Al2CuCo (P4/mmm, #123) by PBEsol => compression modulus 163 GPa
rock-salt CrN (Fm-3m, #225) by MACE-MPA-0 (machine-learned potential) (remark: not the ground state) => compression modulus 145 GPa; vs experiment: bulk modulus 257 GPa (powder, 300 K, synchrotron X-ray diffraction in a large-volume press)
Pb2Cd2AgAu (F222, #22) by SevenNet-l3i5 (machine-learned potential) (remark: doubtful: it relaxed to a cell whose proportions differ from the given one's by over 8%) => compression modulus 47 GPa
TaYO4 (Pbcn, #60) by MACE-MPA-0 (machine-learned potential) => compression modulus 169 GPa
B1 RbI, under an applied pressure of 1 GPa by PBEsol => compression modulus 16 GPa; vs experiment: RbI (NaCl structure, Fm-3m) at ambient pressure: bulk modulus 11.08 GPa (298 K, from single-crystal elastic constants)
Ni2AlCo (R3m, #160) by EAM (force field) (remark: doubtful: it relaxed to a cell whose proportions differ from the given one's by over 8%) => compression modulus 117 GPa
rock-salt BaS (Fm-3m) by r2SCAN => compression modulus 44 GPa; vs experiment: bulk modulus 55.1 GPa (diamond-anvil powder XRD)
Ga5P3Sb2 (R3m, #160) by PET-MAD-S 1.6+D3(BJ) (machine-learned potential) => compression modulus 67 GPa
Heusler MnPd2Sb (Fm-3m) by r2SCAN => compression modulus 131 GPa
Ag5CuSn2 (Pm) by PET-OMat-S (machine-learned potential) => compression modulus 75 GPa
GaBAsSb (R3m, #160) by PET-OMat-S (machine-learned potential) => compression modulus 74 GPa
Mo4S3Se4Te (Pm, #6) by GFN1-xTB (tight binding) (remark: doubtful: it relaxed to a cell whose proportions differ from the given one's by over 8%) => compression modulus 52 GPa
In4Al2P3As3 (P3m1) by SevenNet-l3i5 (machine-learned potential) => compression modulus 59 GPa
Hf2TiO6 (C222, #21) by PBEsol => compression modulus 75 GPa
NbTaNa2O6 (P4/mmm, #123) by PBEsol => compression modulus 201 GPa
cubic perovskite TiCaO3, under an applied pressure of 2.5 GPa by PBEsol => compression modulus 200 GPa; vs experiment: TiCaO3 (Pnma) at ambient pressure: bulk modulus 167.1 GPa (polycrystal, pulse-echo ultrasonics)
In8P7Sb (Cm, #8) by PET-OMat-S (machine-learned potential) => compression modulus 53 GPa
Ti2S3Se (P3m1, #156) by LDA => compression modulus 50 GPa
rock-salt SnS (Fm-3m) by SevenNet-l3i5 (machine-learned potential) => compression modulus 58 GPa; vs experiment: SnS (Pnma): bulk modulus 36.6 GPa (synchrotron powder XRD under pressure)
AlNiCo (P3m1, #156) by EAM (force field) (remark: doubtful: it relaxed to a cell whose proportions differ from the given one's by over 8%) => compression modulus 88 GPa
CoIrSi2 (Pmc21, #26) by MACE-MPA-0 (machine-learned potential) => compression modulus 187 GPa
B1 AlAs by r2SCAN => compression modulus 92 GPa; vs experiment: AlAs (zincblende, F-43m): bulk modulus 77 GPa
NbTiGe2Si2 (C2, #5) by SevenNet-l3i5 (machine-learned potential) => compression modulus 138 GPa
Mg2GeSiN4 (Pc) by PET-OMAD-S (machine-learned potential) => compression modulus 162 GPa